Simulation summary

formula, symmetry, case, functional, remark, result, experimental value
PbHgSeTe, #160, under 1.5 GPa pressure, DFT-r2SCAN, -, density of states within about 0.2 eV of the Fermi level 0.232 states/eV per atom; mean Fermi velocity 5.114 10⁵ m/s, -
K4CdP2, R-3m, -, DFT-PBEsol, -, mean electron mass 0.27 electron masses, -
ordered Ga0.5Al0.5N, #156, "under biaxial strain of +2% in the (0001) plane, other dimensions fixed", HSE06@PBE, -, calculated band gap 3.88 eV, -
PbTeO3, P21/m, -, SevenNet-l3i5 (machine-learned potential), without LO-TO splitting, top optical phonon 678 cm⁻¹, -
NbC, #194, -, DFT-PBEsol, -, density of states within about 0.2 eV of the Fermi level 0.487 states/eV per atom; mean Fermi velocity 4.251 10⁵ m/s, -
YMoSe3, P3m1, +1.2% biaxial strain in the (0001) plane, PBE+D3(BJ), -, volume 26.1 Å³ per atom, -
SnSiO3, #221, -, DFT-PBEsol, -, elastic constant C44 198.5 GPa; Poisson's ratio (Hill average) 0.254; longitudinal speed of sound in a polycrystal 7.801 km/s; transverse speed of sound in a polycrystal 4.477 km/s; elastic Debye temperature 688.0 K, -
TiWNi4, #216, -, DFT-PBE, -, calculated band gap 0.00 eV, -
CoNi3, R-3m, -, DFT-PBEsol, -, lattice constant a 2.443 Å; lattice constant c 24.04 Å; density 9.422 g/cm³; mean distance to the nearest neighbour 2.440 Å; shortest distance from Ni to another atom 2.438 Å, -
ordered In0.25Ga0.25Al0.5N, #6, biaxially strained by +1% in the (001) plane, PET-OMat-S (machine-learned potential), -, "energy relative to the unstrained cell 2.420 meV/atom; mean in-plane stress, positive in tension 3.168 GPa", -
Li2PdO2, Immm, +3% biaxial strain in the (100) plane, RPBE, -, volume 11.7 Å³ per atom, unstrained Li2PdO2 (Immm): volume 10.41 Å³/atom (diffraction)
BaMnO3, P63cm, -0.5% uniaxial strain along [0001], DFT-PBE, -, net moment 0.60 μB per atom, -